Q: What does HSE06@PBE give for Cd6HgPbSe8 (space group No. 6)?
A: The theoretical min. direct gap is 1.534 eV.

Q: What does HSE06@PBE give for demicheleite-(Br) (BiBrS) ((100) plane strained biaxially by -3%)?
A: The theoretical min. direct gap is 2.869 eV.
When BiBrS (Pnma) is measured, the smallest direct gap is 2.25 eV (nanostructure, optical absorption).

Task: estimate the HSE06@PBE result for MoO9Te2 (space group No. 65).
Answer: theoretical min. direct gap 2.831 eV

Q: What does PBE0 give for AsGaIn2P2 (space group No. 156)?
A: The theoretical min. direct gap is 1.290 eV.

Task: estimate the GFN1-xTB (tight binding) result for an ultrathin sheet of SSe5Ti3 (biaxially strained in plane by +1%) (remark: doubtful: the gap is so narrow that the bands may be crossed or inverted).
Answer: theoretical min. direct gap 0.067 eV

Task: estimate the DFT-LDA result for Cd2SeTe (space group No. 156).
Answer: theoretical min. direct gap 0.191 eV

Task: estimate the vdW-DF result for Rb2AgAsO4 (space group P21/m).
Answer: theoretical min. direct gap 1.705 eV

Task: estimate the DFT (PBEsol) result for AlCu2InO4 (space group No. 166).
Answer: theoretical min. direct gap 1.371 eV

Q: What does HSE06 hybrid DFT give for 2H-Se2W ((0001) plane strained biaxially by -3%) (remark: doubtful: the step to a band edge, which was taken from another method's bands, may not hold here)?
A: The theoretical min. direct gap is 2.230 eV.
Experimentally, unstrained Se2W (P63/mmc) has a smallest direct gap of 1.62 eV (300 K, piezoreflectance).

Q: What does revPBE give for InN3ScY (space group No. 44)?
A: The theoretical min. direct gap is 1.591 eV.

Task: estimate the r2SCAN meta-GGA result for InScAlN3 (space group P3m1) (on the lattice of InGaAlN3).
Answer: theoretical min. direct gap 1.834 eV

Task: estimate the r2SCAN meta-GGA result for SnGeSb4Se8 (space group Cm) (-1.5% biaxial strain in the (010) plane).
Answer: theoretical min. direct gap 0.453 eV

Task: estimate the DFT (PBEsol) result for NaNbO3 (space group No. 38) (-2% [010] uniaxial strain).
Answer: theoretical min. direct gap 2.897 eV
Measurements on unstrained NaNbO3 (Pbcm) find a smallest direct gap of 4.45 eV (295 K, spectroscopic ellipsometry).

Q: What does DFT (PBEsol) give for RbNaH2O2 (space group Pm)?
A: The theoretical min. direct gap is 2.570 eV.

Q: What does r2SCAN0 give for spinel Ge3N4 ((001) in-plane biaxial strain of +1.5%, no out-of-plane cell relaxation)?
A: The theoretical min. direct gap is 4.227 eV.

Q: What does HSE06@PBE give for Cd3S2Se2Zn (space group No. 6) ((001) plane strained biaxially by -1.2%)?
A: The theoretical min. direct gap is 1.785 eV.

Task: estimate the HSE06 hybrid DFT result for CdSe2Zn (space group No. 115).
Answer: theoretical min. direct gap 1.705 eV
Measurements on CdSe2Zn (alloy, F-43m) find a band gap of 2.1 eV (experimental value quoted from Adachi's 2009 compilation).

Task: estimate the HSE06 hybrid DFT result for O6Pb2ScTa (space group No. 38).
Answer: theoretical min. direct gap 3.963 eV

Q: What does HSE06@PBE give for GaLuO3 (space group No. 12)?
A: The theoretical min. direct gap is 4.681 eV.

Q: What does r2SCAN+D3(BJ) give for α-quartz GeO2 (space group No. 154)?
A: The theoretical min. direct gap is 4.151 eV.
When it is measured, the band gap is 6.6 eV (hexagonal, quartz type).

Task: estimate the PBE0@PBE result for BaGa2O4 (space group Cc).
Answer: theoretical min. direct gap 5.500 eV

Q: What does HSE06 hybrid DFT give for LaScO3 (space group P3m1) (at 2 GPa)?
A: The theoretical min. direct gap is 5.430 eV.
Experiment gives LaScO3 (Pnma) at ambient pressure a band gap of 6.0 eV (onset of optical conductivity).

Task: estimate the LAK result for HfO2 (space group Pca21).
Answer: theoretical min. direct gap 5.340 eV
In experiments on HfO2 (phase not stated), the smallest direct gap is 5.9 eV.

Q: What does GW (G0W0@PBE) give for B1 CaS?
A: The theoretical min. direct gap is 5.031 eV.
In experiments on CaS (Fm-3m), the smallest direct gap is 5.34 eV.